formula & symmetry & system & experiment & functional & remark & result \\
\hline
N3Ti2W & Immm, no. 71 & - & - & GGA-PBEsol & - & volume 10 Å³/atom \\
MoN2W & P3m1, no. 156 & - & - & rSCAN & - & density of states within about 0.4 eV of the Fermi level 0.367 states/eV per atom \\
chalcopyrite BeSnAs2 & I-42d & - & - & PBE0@PBE & - & computed smallest direct gap 2.046 eV \\
antifluorite Na2S & Fm-3m, no. 225 & +0.8% biaxial strain in the (001) plane & unstrained Na2S (Fm-3m): volume = 23.39 Å³/atom (diffraction) & r²SCAN & - & volume 23 Å³/atom \\
CdSSeZn & P3m1, no. 156 & - & - & PET-OMat-S (machine-learned potential) & - & formation energy -0.7 eV/atom \\
2H-MoTe2 & P63/mmc & +1.5% biaxial strain in the (0001) plane & unstrained MoTe2 (P63/mmc): smallest direct gap = 1.06 eV (spectroscopic ellipsometry) & GLLB-SC & - & computed smallest direct gap 1.223 eV \\
NbS2Se2Sn & Cm, no. 8 & - & - & r2SCAN+rVV10 & - & computed band gap 0.0 eV \\
Ca2O6SnTi & P4/mmm, no. 123 & - & - & GGA-PBE & - & computed band gap 1.9 eV \\
RhSi & P21/c, no. 14 & -1.5% biaxial strain in the (100) plane & - & GGA-PBE & - & longest distance from Si to its first shell of neighbours 2.838 Å; strain normal to the (100) plane 1.239 % \\
Mg2O6SiZr & R3, no. 146 & - & - & MACE-MPA-0 (machine-learned potential) & - & volume 10 Å³/atom \\
Ge2Sn & P-3m1, no. 164 & - & - & r²SCAN & - & density of states within about 0.2 eV of the Fermi level 0.036 states/eV per atom \\
Au2Ga2SeTe3 & Pmm2, no. 25 & at 4.5 GPa & - & PBE+D3(BJ) & doubtful & density of states within about 0.2 eV of the Fermi level 0.385 states/eV per atom \\
AlGaInP3 & P3m1, no. 156 & - & - & LDA & - & hole mass (harmonic mean over directions) 0.236 m_e \\
TiSiO4 & P-6m2 & +3% uniaxial strain along [1-100] & - & GW (G0W0@PBE) & - & computed band gap 7.1 eV \\
MoTe4W & P21/m, no. 11 & - & - & LAK & - & density of states within about 0.4 eV of the Fermi level 0.262 states/eV per atom \\
O5V2 & - & nanosheet, +0.75% biaxial strain in its plane & - & PET-OMAD-S (machine-learned potential) & - & energy relative to the unstrained cell 0.894 meV/atom; mean in-plane stress, positive in tension 1.256 N/m \\
Ge3Se4Sn & Pm, no. 6 & +1% uniaxial strain along [100] & - & HSE06@PBE & - & computed smallest direct gap 1.392 eV \\
Al2CoNi & P4/mmm, no. 123 & -1.2% biaxial strain in the (100) plane & - & GGA-PBEsol & - & lattice constant c 5.686 Å; density 6.244 g/cm³; mean distance to the nearest neighbour 2.451 Å; shortest distance from Co to its first shell of neighbours 2.445 Å; longest distance from Co to its first shell of neighbours 2.445 Å; strain normal to the (100) plane 1.622 % \\
TiWAl6 & P4/mmm & - & - & r²SCAN & - & formation energy -0.3 eV/atom \\
CuNi2O3 & C2/m, no. 12 & -0.8% uniaxial strain along [001] & - & GGA-PBEsol & - & longest distance from Ni to its first shell of neighbours 2.111 Å; mean transverse strain 0.289 % \\
CuGe2 & Fmmm, no. 69 & - & - & GGA-PBE & doubtful: it includes the strain energy of another functional's geometry & formation energy 0.2 eV/atom \\
cubic double perovskite MgO6Sr2W & - & - & - & LDA & doubtful: it includes the strain energy of another functional's geometry & energy relative to the P4/mbm structure -172.0 meV/atom \\
AuCu3Sn4 & C2/m, no. 12 & +1.6% biaxial strain in the (001) plane & - & r²SCAN & - & volume 20 Å³/atom \\
S8V3W & Imm2, no. 44 & on the lattice of Mo3WS8 & - & LDA & - & net magnetic moment 0.1 μB/atom \\